We ran WC on orthorhombic InAlCa in Imma, No. 74 (1/1 SL) and found that its density of states within about 0.4 eV of the Fermi level is 0.489 states/eV per atom. When triclinic Ge2SiCAs4O2 in P1, No. 1 (1/1 SL) is calculated with MACE-MPA-0 (machine-learned potential), the shear modulus (Hill average) is 17.74 GPa, the Young's modulus (Hill average) is 44.80 GPa, the highest zone-centre vibration of the computed cell is 982.6 cm⁻¹, the Poisson's ratio (Hill average) is 0.263, the longitudinal speed of sound in a polycrystal is 3.579 km/s and the transverse speed of sound in a polycrystal is 2.030 km/s. We ran GGA-PBEsol on orthorhombic HfTiO4 (hafnium titanate) in Pmma, No. 51 (2/2 SL) and found that its calculated band gap is 2.1 eV. Experimentally, HfTiO4 (orthorhombic, Pbcn) has an optical gap of 3.42 eV (film, as deposited, indirect allowed transition, XPS Hf:Ti 0.48:0.52, optical absorption). When monoclinic PdNiCo2GeSi3 in Pm, No. 6 (2/2 SL) is calculated with GGA-PBEsol, the mean distance from Ni to its 10 nearest neighbours is 2.541 Å and the mean distance from Pd to its 10 nearest neighbours is 2.607 Å. When 4H-ZnS in P63mc is calculated with GGA-PBEsol, the volume is 19 Å³ per atom. Measurements on it find a volume of 19.81 Å³/atom (4-layer polytype, diffraction). We ran GGA-PBE on rhombohedral CdZnC2O6 in R-3, No. 148 (1/1 SL) and found that its hole mass (harmonic mean over directions) is 1.742 m_e. We ran GGA-PBEsol on orthorhombic PtNiFe2 in Pmmm, No. 47 and found that its density is 12.47 g/cm³, its mean distance to the nearest neighbour is 2.481 Å, its lattice constant a is 2.613 Å, its lattice constant b is 3.614 Å, its lattice constant c is 5.151 Å and its mean distance from Ni to its 12 nearest neighbours is 2.554 Å. We ran PET-MAD-S 1.6 (machine-learned potential) on TiTaN2 in P-6m2 and found that its shear modulus (Hill average) is 200.5 GPa, its Young's modulus (Hill average) is 482.6 GPa, its elastic constant C11 is 561.9 GPa, its elastic constant C12 is 166.3 GPa, its elastic constant C13 is 97.34 GPa and its elastic constant C33 is 595.0 GPa. We ran revPBE+D3(BJ) on a 2D form of CuI (copper(I) iodide) and found that its calculated smallest direct gap is 2.196 eV. When a 2D form of PbI2 (lead iodide) (bilayer, parallel stacking, I over Pb) is calculated with revPBE+D3, the electron affinity is 3.7 eV. We ran r²SCAN on monoclinic Ti2ZrHfN4 in P2/m, No. 10 (2/2 SL) and found that its formation energy is -2.0 eV per atom. When a sheet of WS2 is calculated with LDA, the calculated band gap is 2.0 eV. We ran HSE06 on a 2D form of In2SeS (bilayer, parallel stacking, Se over S) (remark: doubtful) and found that its ionization energy is 6.7 eV. When a 2D form of GaInS2 (bilayer, one layer rotated by 180°, S directly above In) is calculated with LDA (remark: doubtful), the ionization energy is 6.4 eV. We ran r²SCAN on orthorhombic AuTh in Cmcm, No. 63 and found that its density of states within about 0.4 eV of the Fermi level is 0.901 states/eV per atom. We ran PW91 on germanium-I and found that its density of states within about 0.4 eV of the Fermi level is 0.036 states/eV per atom.